Calculated properties

Calculations on AgCuRb2Te2 (space group P-6m2) (in the unit cell of K2AgCuTe2) with HSE06 yield a mean electron mass of 0.14 m_e.

With PET-OMat-S (machine-learned potential), we obtain for Hg2Zn4SeTe5 (space group P3m1) a shear modulus (Hill average) of 17.56 GPa, a Young's modulus (Hill average) of 45.84 GPa, an elastic constant C11 of 64.34 GPa, an elastic constant C12 of 25.70 GPa, an elastic constant C13 of 24.34 GPa and an elastic constant C33 of 77.04 GPa.

With HSE06+D3(BJ), we obtain for C5H4N2Se2 (space group P2_1/m) (P = 1.5 GPa) a volume of 10.9 Å³/atom.

With HSE06+D3(BJ), we obtain for Pt3S4Se6V2 (space group P3m1) ((0001) plane strained biaxially by +1.5%) a net moment of 0.14 μB/atom.

Calculations on BeHg2SeTe2 (space group Imm2) with revPBE0 yield a calculated smallest direct gap of 1.451 eV.

With HSE06, we obtain for pyrochlore Lu2O7V2 (in the ferromagnetic phase) a largest spin moment on one atom of 1.002 μB. Experiment gives Lu2O7V2 (Fd-3m) an ordered moment of 0.97 μB (powder, for V, 5 K, SQUID saturation moment per V).

With r2SCAN, we obtain for Ag4Ba2BiSn3 (space group P-4m2) an energy of formation of -0.41 eV/atom.

With PBEsol, we obtain for FeMnNiPt (space group P4mm) (P = 6 GPa) (remark: not the ground state) a density of states within about 0.2 eV of the Fermi level of 1.289 states/eV per atom, a mean Fermi velocity of 2.161 10⁵ m/s, a spin polarisation near the Fermi level of -64.47 % and a largest spin moment on one atom of 3.390 μB.